PBEsol predicts that As$_{2}$CoFe (space group Pmn2$_{1}$) (remark: doubtful) has a density of states within about 0.2 eV of the Fermi energy of 0.366 states/eV per atom.
LDA predicts that a (11$\bar{2}$0)-oriented surface of HfN$_{3}$TaTi (space group P3m1) (slab thickness = 6.1 Å) has a γ$_{surf}$ of 3.0 J m-2.
When CdO (Fm-3m) is measured, the density is 8.15 g/cm³ (293 K, crystalline). PBEsol gives zinc-blende cadmium(II) oxide a unit cell dimension a of 5.074 Å, a mass per unit volume of 6.531 g/cm3, a mean nearest-neighbor separation of 2.197 Å and a mean bond length at the Cd site for 4-fold coordination of 2.197 Å.
PBE+D3 predicts that Bi substituting for Lu in NaLuS2 (space group R-3m) (1 in 7) has a calculated maximum gap around the Fermi energy of 2.545 eV and a calculated energy gap between occupied and unoccupied states of 2.545 eV.
PBE predicts that AlGaLi$_{2}$O$_{4}$ (space group C222$_{1}$) has an orientationally averaged effective hole mass (harmonic average) of 2.774 m_0 and an excess enthalpy over a mechanical mixture of P41212 LiAlO$_{2}$ and P41212 LiGaO$_{2}$ of 3.615 meV atom⁻¹.
PBE gives a (001)-oriented surface of CoCu (space group P2/m) (slab thickness = 18.2 Å) a work function φ of 4.9 eV.
When bulk CdCl2 (R-3m) is measured, the band gap is 6.4 eV (single crystal, near-normal-incidence reflectance). PBE+D3(BJ) predicts that an atomically thin sheet of cadmium(II) chloride (CdCl$_{2}$) (space group R$\bar{3}$m) (N = 5 layers) has a calculated band-gap energy of 3.6 eV.
MACE-MPA-0 (machine-learned potential) gives a neutral Ga vacancy (site 4 of 4) in Ga2AlN3 (space group Cm) (24-atom cell, from the pure elements) an E$_{form}$ of 6.9 eV.
PBE gives the (11-20) surface of CuPt-ordered Ga2PAs (space group R3m) (6.0 Å film) a γ$_{surf}$ of 0.7 J m-2.
PBE+D3 predicts that pyrite-type CdSe2 (space group Pa-3) has a calculated maximum gap around the Fermi energy of 0.636 eV and a calculated energy gap between occupied and unoccupied states of 0.636 eV.
Experiment gives In (I4/mmm) a work function of 4.1 eV (approximate). PBE+D3 predicts that a (10$\bar{1}$0)-oriented surface of indium (In) (space group P6$_{3}$/mmc) (slab thickness = 14.5 Å) has a work function φ of 3.8 eV.
PBE gives an yttrium-on-lanthanum substitution (YLa) (12-fold site) in orthorhombic lanthanum dititanate (space group Cmc2$_{1}$) (1/8 substitution) (remark: doubtful: it includes the strain energy of another functional's geometry) a substitution energy E$_{sub}$ of -0.4 eV.
PBEsol predicts that SrAg2 (space group Imma) (remark: doubtful: the k-mesh, or the interpolation on it, may be too coarse) has a density of states within about 0.4 eV of the Fermi energy of 0.398 states/eV per atom.
PBE gives a (101) surface slab of PdPt (≈11-Å-thick layer, film plane {111} in the underlying cubic frame, outermost Pd exchanged for Au) (remark: doubtful) a density of states within about 0.2 eV of the Fermi energy of 1.605 states/eV per atom.
Stillinger-Weber (force field) predicts that ordered CdSe$_{0.5}$S$_{0.5}$ (space group Cm) has a bulk modulus of 57 GPa.
LDA predicts that a (11$\bar{2}$0)-oriented surface of CuPt-ordered In$_{0.5}$Al$_{0.5}$P (slab thickness = 10.1 Å) (remark: doubtful: it includes the strain energy of another functional's geometry) has a γ$_{surf}$ of 0.9 J m-2.